Within GGA-PBE, a (112̄0) slab of trigonal As1 Ga2 P1 (space group P3m1, No. 156) (5.9 Å slab) (remark: doubtful: it includes the strain energy of another functional's geometry) is found to have a surface energy of 0.6 J/m2.

MgZnGeO4 (space group Imma) was studied in SevenNet-0 (machine-learned potential), where its elastic Debye temperature equals 578.3 K.

A (110) slab of zinc-blende BeS (10.3 Å slab) was studied in HSE06@PBE, where its ionization energy equals 7.1 eV.

Within GGA-PBE, a (112̄0) slab of trigonal Cd1 Mg1 S2 (space group P3m1, No. 156) (6.2 Å slab) is found to have a mean distance to the nearest neighbour of 2.437 Å, a distance between the film's outermost nuclei of 4.472 Å and a shortest distance between two atoms of 2.386 Å.

triclinic Ge5 Si6 Sn1 (space group P1, No. 1) was studied in r²SCAN, where its lattice constant a equals 3.978 Å, its lattice constant b equals 6.889 Å and its lattice constant c equals 10.51 Å.

Within SevenNet-0 (machine-learned potential), substitutional barium on the potassium site in tetragonal Cs1 F4 H2 K1 (space group I422, No. 97) (1 out of 4) is found to have a substitution energy of -1.9 eV.

Within optB88-vdW, hexagonal Ba1 Si2 (space group P6/mmm, No. 191) is found to have a density of states within about 0.2 eV of the Fermi level of 0.588 states/eV per atom.

tetragonal Pb2 S1 Se3 Sn2 (space group I4/mmm, No. 139) was studied in DFT-LDA (remark: doubtful: the cell and its end members may not have kept one structure), where its energy of mixing from PbSnS2 and PbSnSe2 in the Pmm2 structure equals 4.584 meV/atom.

A (110) slab of orthorhombic La1 O1 S1 (space group Cmce, No. 64) (5.4 Å slab) was studied in HSE06@PBE, where its electron affinity equals 1.4 eV.

The (10-10) surface of hcp Co (space group P63/mmc) (6.5 Å film) was studied in GGA-PBE, where its work function equals 4.7 eV. Experiment gives Co (P63/mmc) a work function of 5 eV (UPS).

Within PET-OMat-S (machine-learned potential), trigonal Al5 As4 Ga3 Sb4 (space group P3m1, No. 156) is found to have an elastic constant C44 of 26.11 GPa.

Within GGA-PBEsol, a (101) slab of tetragonal Ag1 O1 (space group P4₂/mmc, No. 131) (11.1 Å slab) is found to have a work function of 5.5 eV.

A neutral vacancy on the calcium sublattice (site 2 of 2) in tetragonal Ca3 F8 Pb1 (space group P4/mmm, No. 123) (pure-element reservoirs, 24-atom supercell) was studied in GGA-PBE, where its formation energy equals 10.9 eV.

A neutral vacancy on the gallium sublattice (6-fold site) in monoclinic Al1 Ga1 O3 (space group Cm, No. 8) (cell size N_atoms = 30) was studied in GGA-PBEsol, where its net spin moment of the cell equals 3 μB and its largest spin moment on one atom equals 0.417 μB.

Within GGA-PBEsol, IrCu (space group P4/mmm) is found to have a density of states within about 0.2 eV of the Fermi level of 1.502 states/eV per atom and a mean Fermi velocity of 3.485 10⁵ m/s.

Within PBE+D3(BJ), monoclinic As2 Te3 (space group C2/m, No. 12) is found to have a mean spacing of the layers of 6.997 Å.

Substitutional nitrogen on the oxygen site in tetragonal Ca1 Cu2 O2 (space group I4₁/amd, No. 141) (N doping level: 12.5%) was studied in GGA-PBE, where its net spin moment of the cell equals 0.959 μB and its largest spin moment on one atom equals 0.151 μB.

sidorenkite (Na₃MnCPO₇) was studied in GGA-PBEsol, where its volume equals 12 Å³/atom. In experiments on it, the volume is 12.04 Å³/atom (diffraction).

The (100) surface of TiNiGe2 (space group Pmn21) (7.8 Å film) was studied in GGA-PBE, where its density of states within about 0.2 eV of the Fermi level equals 0.589 states/eV per atom.

Within r²SCAN, a neutral xenon interstitial defect in wurtzite CdO (space group P6₃mc, No. 186) (cell size N_atoms = 36) is found to have a theoretical gap between filled and empty levels of 0.016 eV.

Within r²SCAN, the neutral carbon self-interstitial in tetragonal B4 C4 Lu1 Y1 (space group P4/m, No. 83) (cell size N_atoms = 40) is found to have a largest shift of a host atom of 0.758 Å.

trigonal As2 O6 Pb1 (space group P3̄1m, No. 162) was studied in PBE0, where its theoretical band gap equals 4.1 eV.

A (112̄0) slab of Nb₂CSb MAX phase (6.6 Å slab) was studied in r²SCAN+SOC (remark: doubtful: it includes the strain energy of another functional's geometry), where its surface energy equals 1.9 J/m2.

tetragonal H8 Hf1 Ti1 V4 (space group I4̄, No. 82) was studied in LAK, where its theoretical band gap equals 0.0 eV.

monoclinic Cs1 I6 Li4 Rb1 (space group C2/m, No. 12) was studied in HSE06@PBE, where its theoretical band gap equals 4.5 eV.

Within GGA-PBEsol, the neutral carbon self-interstitial in rhombohedral C4 Hf5 N1 (space group R3̄m, No. 166) (cell size N_atoms = 30) is found to have a density of states within about 0.4 eV of the Fermi level of 0.205 states/eV per atom.

Within GGA-PBEsol, a neutral copper-on-zinc antisite defect in rhombohedral Cu1 Zn1 (space group R3̄m, No. 166) (Cu-rich limit, 32-atom supercell) is found to have a formation energy of -0.1 eV.

Within r²SCAN, a (100) slab of orthorhombic Au1 Pd1 Sn8 (space group C222, No. 21) (6.6 Å slab) (remark: doubtful) is found to have a density of states within about 0.2 eV of the Fermi level of 0.284 states/eV per atom.

Within GGA-PBEsol, a (112̄0) slab of trigonal Ge1 Se1 Sn2 Te2 (space group P3m1, No. 156) (8.7 Å slab) is found to have an electron affinity of 4.1 eV.

A (111) slab of alpha-Fe (10.5 Å slab) was studied in AM05, where its density of states within about 0.2 eV of the Fermi level equals 1.185 states/eV per atom, its spin polarisation near the Fermi level equals 18.77 % and its largest spin moment on one atom equals 2.888 μB.

orthorhombic Co1 Ni1 Si2 (space group Pmc2₁, No. 26) was studied in DFT-LDA (remark: doubtful: it includes the strain energy of another functional's geometry), where its formation energy equals -0.7 eV/atom.

Within GGA-PBE, a (110) slab of tetragonal Be1 O2 Zn1 (space group I4̄2d, No. 122) (7.6 Å slab) is found to have a mean distance to the nearest neighbour of 1.688 Å, a distance between the film's outermost nuclei of 6.411 Å and a shortest distance between two atoms of 1.534 Å.